Computed values

Calculations on Co8Sb3As (P4mm) with DFT (PBEsol) yield a theoretical band gap of 0.00 eV.
Calculations on AlInSb₂ (#156) (uniaxially strained by -0.75% along [112̄0]) with HSE06@PBE yield a theoretical band gap of 0.97 eV.
With PBE0, we obtain for VYMg₂O₆ (#9) a theoretical band gap of 4.32 eV. Experiment gives VYMg2O6 (double perovskite) an optical gap of 2.9 eV.
With PW91, we obtain for fcc Ag a theoretical band gap of 0.00 eV. As measured, it has a band gap of 0 eV (a metal, no gap).
Calculations on MoTi (#74) with DFT (PBE) yield a theoretical band gap of 0.00 eV.
With GW (G0W0 from PBE), we obtain for Ga₂PAs (#31) ((001) in-plane biaxial strain of -1%) (remark: doubtful: the k-points may have missed a band edge, or a crossing of bands) a theoretical band gap of 1.83 eV. In the lab, unstrained Ga2PAs (alloy, F-43m) shows a band gap of 2.0 eV (300 K).
With DFT (PBE), we obtain for PdLi₂Se₂ (#71) a theoretical band gap of 0.32 eV.
With WC, we obtain for a 2D form of MoWS₂Te₂ (biaxial strain ε_∥ = +3%) a theoretical band gap of 0.86 eV.
Calculations on AlRh₂Mg (#225) with DFT-LDA yield a theoretical band gap of 0.00 eV.
Calculations on WTiO₅ (#6) with DFT (PBE) yield a theoretical band gap of 1.24 eV.
Calculations on TiCs₂F₆ (#164) ((0001) in-plane biaxial strain of +0.75%) with PBE0 yield a theoretical band gap of 7.95 eV.
With HSE06@PBE, we obtain for InB₅N₆ (#189) a theoretical band gap of 3.62 eV.